Compound, Symmetry, Functional, V/N [Å³ per atom], observed
tetragonal ordered Sc0.5Ga0.5N, "P4/mmm, no. 123", PBEsol, 10.5, -
rhombohedral ordered Al0.5Ga1.5O3, "R3, no. 146", GFN1-xTB (tight binding), 10.3, -
vacancy-ordered double perovskite Cs2SnI6, -, SCAN, 45.4, "volume 43.67 Å³/atom (293 K, diffraction)"
Sc2BiAlO6, R3, PBEsol, 11.8, -